Simulation summary

formula; symmetry; system; theory; calculated band gap [eV]; measured
AsBaGeRu2; I4mm; -; DFT (r2SCAN); 0.00; -
Mg15Os6Sb2H36; Imm2; start: r²SCAN; GW (G₀W₀@r2SCAN); 3.43; -
Cl6Li2Pd; Fddd; -; r2SCAN+rVV10; 1.59; -
beryllium aluminium oxide; Pnma; start: r²SCAN; GW (G₀W₀@r2SCAN); 9.98; band gap = 9.0 eV (single crystal, 300 K, estimate from VUV reflection and luminescence excitation spectra)
thorium nitride fluoride; R-3m; -; hybrid DFT (HSE06); 3.29; band gap = 3.0 eV (approximate experimental value)
LaLiTe2; I41/amd; -; hybrid DFT (HSE06); 1.79; -
CdLiO4P; I-4; -; r2SCAN+rVV10; 3.51; -
AlGa3O6; R3; -; hybrid DFT (HSE06); 5.27; Al0.5Ga1.5O3 (alloy, monoclinic beta, C2/m): band gap = 5.15 eV (film, XPS energy loss onset)
AcOCl; P4/nmm; -; hybrid DFT (HSE06); 5.79; -
AcMo2O8Rb; I-4m2; -; hybrid DFT (HSE06); 5.29; -
C2LaTa; R-3m; -; DFT (r2SCAN); 0.00; -
Rb2PtCl4; P4/mmm; -; hybrid DFT (HSE06); 3.50; -